According to HSE06 hybrid DFT, Al$_{2}$Se$_{3}$S$_{2}$ in Cm (uniaxial [010] strain of +1%) has an effective mass of electrons of 0.61 m_0.
According to GW (G0W0 from r2SCAN), Mg$_{2}$Zn$_{4}$Se$_{5}$Te in Cm ((100) in-plane biaxial strain of +2%) has a calculated band gap of 2.4 eV.
According to r2SCAN+D3(BJ), cesium diuranate in C2/m ((001) in-plane biaxial strain of +0.75%) has a strain energy per atom of 1.371 meV per atom and an average in-plane normal stress (+ tensile, − compressive) of 1.456 GPa.
At the r2SCAN meta-GGA level, Cr$_{2}$Au$_{5}$Si in Pbam (remark: not the ground state) shows a total magnetic moment per atom of 1.0 μ_B/atom.
According to HSE06 hybrid DFT, Mg$_{2}$SbAs$_{3}$ in Cmc2$_{1}$ has a calculated band gap of 1.2 eV.
At the PBEsol+SOC level, VPtSe2Te2 in P3m1, No. 156 shows a total magnetic moment per atom of 0.2 μ_B/atom.
At the SevenNet-l3i5+D3(BJ) (machine-learned potential) level, NaLiTa$_{2}$O$_{6}$ in R3 (R3 configuration, 46% heteroatomic pairs) shows a cell volume per atom of 12 Å³/atom.
According to r2SCAN+rVV10, TiHf$_{2}$TaSi$_{4}$ in Pmmm has a mean density of states in a window of roughly ±0.2 eV centred on E$_{F}$ of 0.488 states/eV per atom.
At the DFT (PBEsol) level, Mg$_{4}$CuGa in I422 ((110) in-plane biaxial strain of +2.4%) shows a mean density of states in a window of roughly ±0.2 eV centred on E$_{F}$ of 0.360 states/eV per atom and an average in-plane normal stress (+ tensile, − compressive) of 2.411 GPa.
At the DD-r2SCANH level, silver carbonate in P2$_{1}$/m (uniaxial [100] strain of -1.5%) shows a calculated direct band gap of 3.288 eV.
In experiments on SnSe (Fm-3m), the volume is 27.27 Å³/atom (diffraction). At the rSCAN level, SnSe in Pm-3m shows a cell volume per atom of 25 Å³/atom.
At the MACE-MPA-0 (machine-learned potential) level, Ta$_{2}$Si$_{3}$ in C2/m shows a formation energy of -0.3 eV/atom.
At the HSE06 hybrid DFT level, PdCuGa$_{2}$ in P4/mmm shows a calculated band gap of 0.0 eV.
At the optPBE-vdW level, Pb$_{2}$CdSnSe$_{4}$ in P3m1 shows a calculated direct band gap of 1.246 eV.
At the SOGGA level, CeNi$_{3}$B$_{2}$ in P6/mmm shows a cell volume per atom of 11 Å³/atom.
Experiment gives unstrained ZnAl2Se4 (I-4) a band gap of 3.52 eV (13 K, optical energy gap). At the r2SCAN+D3(BJ) level, zinc aluminum selenide in R$\bar{3}$m (+3% biaxial strain in (0001), no Poisson relaxation) shows a calculated band gap of 1.3 eV.